Calculations on Ga3As2PO12 (C2) with r²SCAN yield a ΔE_f of -1.87 eV atom⁻¹.

Calculations on CaCdSe8Y4 (F-43m) with LDA (remark: doubtful: it includes the strain energy of another functional's geometry) yield a ΔE_f of -1.68 eV atom⁻¹.

With PET-MAD-S 1.6 (machine-learned potential), we obtain for CrB-type ScSi (Cmcm) a ΔE_f of -0.87 eV atom⁻¹.

Calculations on Cu2IN2Sc (I-4m2) with GGA-PBE yield a ΔE_f of -0.27 eV atom⁻¹.

Calculations on Ge3Se2Sn2Te3 (Cm) with revTPSS (remark: doubtful: it includes the strain energy of another functional's geometry) yield a ΔE_f of -0.23 eV atom⁻¹.

Calculations on H3NaO5Se (Cc) with LDA (remark: doubtful: it includes the strain energy of another functional's geometry) yield a ΔE_f of -1.28 eV atom⁻¹.

With r2SCAN+rVV10, we obtain for HfZrTi2O8 (P422) a ΔE_f of -3.65 eV atom⁻¹.

Calculations on CHfNZr (P21/m) with SevenNet-0 (machine-learned potential) yield a ΔE_f of -1.41 eV atom⁻¹.

Calculations on chalcopyrite magnesium silicon phosphide with r²SCAN yield a ΔE_f of -0.53 eV atom⁻¹.

With r²SCAN, we obtain for PdPtS2Se2 (P-1) (remark: doubtful: it includes the strain energy of another functional's geometry) a ΔE_f of -0.34 eV atom⁻¹.

With MACE-MPA-0 (machine-learned potential), we obtain for ordered Hf0.75Ti0.25O2 (C222) a ΔE_f of -3.59 eV atom⁻¹.

Calculations on a sheet of PbSeO3 with MACE-MPA-0 (machine-learned potential) yield a ΔE_f of -1.10 eV atom⁻¹.

With GGA-PBE, we obtain for Ni3C (R-3c) (remark: doubtful: it includes the strain energy of another functional's geometry) a ΔE_f of 0.04 eV atom⁻¹. As measured, Ni3C (hexagonal, R-3c) has a formation enthalpy of 36 kJ/mol (298 K).

With GGA-PBE, we obtain for half-Heusler GePtTi (F-43m) a ΔE_f of -0.87 eV atom⁻¹.

With r²SCAN, we obtain for Co6Ge6Ti (P6/mmm) (remark: doubtful: it includes the strain energy of another functional's geometry) a ΔE_f of -0.15 eV atom⁻¹.

With PBE+D3, we obtain for SiO2 (silica) (P6222) a ΔE_f of -2.74 eV atom⁻¹. When SiO2 (P3221) is measured, the formation enthalpy is -910.6 kJ/mol (298.15 K, CODATA key value).

With GGA-PBEsol, we obtain for ordered AlP0.5As0.5 (Pm) a ΔE_f of -0.50 eV atom⁻¹.

Calculations on AsFeMn (P-62m) with r²SCAN (remark: doubtful: it includes the strain energy of another functional's geometry) yield a ΔE_f of -0.23 eV atom⁻¹.

With r2SCAN+D3(BJ), we obtain for a 2D form of 1T-vanadium disulfide (1 monolayer) a ΔE_f of -0.97 eV atom⁻¹.

With GGA-PBEsol, we obtain for a sheet of Hf4Zr2Se7S5 a ΔE_f of -1.43 eV atom⁻¹.

Calculations on BaSe2 (C2/c) with GGA-PBE yield a ΔE_f of -1.42 eV atom⁻¹.

With GGA-PBEsol, we obtain for C2TaTi (R-3m) a ΔE_f of -0.85 eV atom⁻¹.

Calculations on NiPdGe2 (Pmn21) with SCAN (remark: doubtful: it includes the strain energy of another functional's geometry) yield a ΔE_f of -0.39 eV atom⁻¹.

With MACE-MPA-0 (machine-learned potential), we obtain for Al2GaMg6O12Sc (Pm) a ΔE_f of -2.73 eV atom⁻¹.